Computed values

| Formula | Symmetry | System | Method | Remark | Result | experiment |
|---|---|---|---|---|---|---|
| Al3V3P8 | R3 | - | PET-OMat-S (machine-learned potential) | - | bulk modulus K 56 GPa | - |
| ordered MoS0.5Se1.5 | P3m1 | - | r2SCAN meta-GGA | doubtful: it includes the strain energy of another functional's geometry | formation energy -0.79 eV per atom | - |
| Cs2PbSnCl6 | P4/mmm | - | DFT (PBEsol) | - | CBM effective mass 0.20 m_0 | - |
| Fe3Ir4In | Pmmm | - | r2SCAN meta-GGA | - | N(EF) 0.659 states/eV per atom; spin polarization near the Fermi level -75.98 %; largest local magnetic moment (spin contribution) 3.396 μ_B | - |
| CoZnO2 | Cm | - | DFT-LDA | - | magnetic moment per atom 0.00 μ_B/atom | - |
| Ba3TaTi2O9 | P4/mmm | - | r2SCAN meta-GGA | doubtful | near-Fermi-level density of states (DOS, window half-width ≈ 0.4 eV) 0.193 states/eV per atom | - |
| ReSeTe | P-3m1 | - | r2SCAN+rVV10 | doubtful: it includes the strain energy of another functional's geometry | formation energy 0.05 eV per atom | - |
| Hf3GeO8 | Pm-3m | - | r2SCAN+rVV10 | - | formation energy -3.17 eV per atom | - |
| ordered W0.5Mo0.5O3 | P4cc | biaxial ε∥ = -2.25%, (001) plane | DFT-LDA | doubtful | hole effective mass mh* harmonically averaged over directions 0.956 m_0 | - |
| La4TeS3O4 | Cm | biaxial ε∥ = +1%, (100) plane | HSE06 hybrid DFT | - | calculated smallest direct gap 2.740 eV | - |
| SnReS3Se | P3m1 | - | rVV10 | - | mass density 6.021 g/cc; average distance from each atom to its closest neighbor 2.547 Å; unit-cell parameter a 3.625 Å; lattice constant c 11.63 Å; mean Re-site bond distance (CN = 6) 2.467 Å | - |
| magnesium dichloride | - | freestanding sheet | HSEsol | - | calculated band gap Eg 7.44 eV | - |
| AlGa2N3 | Imm2 | +0.5% biaxial strain in the (001) plane | PBE0@PBE | - | calculated smallest direct gap 4.402 eV | AlGa2N3 (alloy, P63mc): band gap = 4.09 eV (film, photoluminescence peak) |
| GeSi2O6 | C222 | biaxial ε∥ = +1%, (100) plane | DFT (PBEsol) | - | unit-cell parameter a 5.093 Å; lattice constant b 9.139 Å; lattice constant c 5.725 Å; mass density 2.801 g/cc; average distance from each atom to its closest neighbor 1.633 Å; distance from oxygen to the closest atom in its first coordination shell 1.616 Å | - |
| MoTaS2Se2 | P-6m2 | - | PBE+D3(BJ) | - | N(EF) 0.460 states/eV per atom | - |
| B2 cobalt aluminide | Pm-3m | 20 GPa | r2SCAN meta-GGA | - | near-Fermi-level density of states (DOS, window half-width ≈ 0.2 eV) 0.303 states/eV per atom; Fermi-surface average of vF 3.659 10⁵ m/s | - |